Computed values

PET-OMat-S (machine-learned potential) gives ordered Cd0.25Hg0.5Zn0.25Te (R3m) an energy of formation of -0.30 eV/atom.
HSE06 predicts that Cs2BaPtO4 (I-4m2) (remark: doubtful) has a calculated smallest direct gap of 0.693 eV.
LDA gives YPtP2 (I-4m2) a density of states within about 0.2 eV of the Fermi level of 0.287 states/eV per atom and a mean Fermi velocity of 6.740 10⁵ m/s.
HSE06 gives ordered Zr0.5Ti0.5VN (Pm) a density of states within about 0.2 eV of the Fermi level of 0.348 states/eV per atom.
PBEsol gives VGaF3 (Pm-3m) a volume of 13.5 Å³/atom.
r²SCAN+SOC predicts that ordered Hf0.5Zr0.5As0.5P0.5 (R3m) has a volume of 19.1 Å³/atom.
MACE-MPA-0 (machine-learned potential) gives PtCu2Al (P4/mmm) (remark: without LO-TO splitting) a top optical phonon of 268 cm-1.
r2SCAN gives rock-salt indium monoselenide (+1% strain applied along the [001] axis) (remark: without LO-TO splitting) a top optical phonon of 98 cm-1. Measurements on unstrained InSe (gamma (layered), R3m) find a highest zone-centre phonon of 227 cm⁻¹ (Raman).
r²SCAN+D4 gives CdI2-type SiS2 (P-3m1) a volume of 18.3 Å³/atom. When SiS2 (I-42d) is measured, the volume is 21.34 Å³/atom (diffraction).
r²SCANh gives germanium monosulfide (GeS) (Pmn21) a calculated band gap of 1.25 eV. As measured, GeS (phase not stated) has a band gap of 1.65 eV (direct).
HSE06+D3(BJ) gives Sc2Si (P-3m1) a volume of 23.6 Å³/atom.
HSE06 predicts that InAu2Sb (R-3m) has a calculated band gap of 0.00 eV.
HSE06 gives YSbO3 (R3m) (lattice fixed to that of InSbO3) a calculated band gap of 4.60 eV.
PBEsol gives Cu2ZnSiSSe3 (Cm) ((001)-plane biaxial strain: +0.8%) an energy relative to the unstrained cell of 0.690 meV/atom and a mean in-plane stress, positive in tension of 0.691 GPa.
PBEsol gives VNi2Ga (P4/mmm) a lowest optical phonon at the zone centre (negative if imaginary) of 152.3 cm⁻¹, a resistivity from phonons at 300 K (in the basal plane) of 21.42 μΩ cm, a resistivity from phonons at 300 K (along c) of 17.65 μΩ cm, an electron-phonon coupling constant λ of 0.535 and an electrons' mean free path at 300 K of 4.481 nm.
PBEsol predicts that Mo2RuNi (Pmm2) has a phonon-limited resistivity at 300 K of 29.8 μΩ cm.
rMS-RPBEl gives hexagonal tungsten mononitride (P-6m2) a density of states within about 0.2 eV of the Fermi level of 0.498 states/eV per atom and a mean Fermi velocity of 7.345 10⁵ m/s.
PBEsol gives In2GaAlN4 (P-42m) (-3% biaxial strain in the (001) plane) a calculated band gap of 0.77 eV.
PBEsol predicts that Cu3Au-type MnNi3 (+2% uniaxial deformation along [110], cell otherwise fixed) has a net moment of 1.16 μB/atom. In the lab, unstrained MnNi3 (Cu3Au(L1_2) type, ordered, Pm-3m) shows a saturation moment per atom of 1.1 μB (extrapolated to 0 K, highest reported value).
PET-OMat-S (machine-learned potential) predicts that zinc-blende gallium nitride (F-43m) (+0.75% strain applied along the [111] axis) has a volume of 11.8 Å³/atom. In experiments on unstrained GaN (P63mc), the volume is 11.52 Å³/atom (diffraction).
PBEsol gives β-CuCNS (R3m) a volume of 16.6 Å³/atom. As measured, CuCNS (Pbca) has a volume of 16.53 Å³/atom (diffraction).
MS-PBEl gives indium antimonate (InSbO4) (F-43m) an energy of formation of -1.07 eV/atom.
PET-MAD-S 1.6 (machine-learned potential) gives Cu2ScAlSe4 (I-42m) a volume of 22.8 Å³/atom.
SCAN gives B4N3As (P3m1) a density of states within about 0.2 eV of the Fermi level of 0.164 states/eV per atom.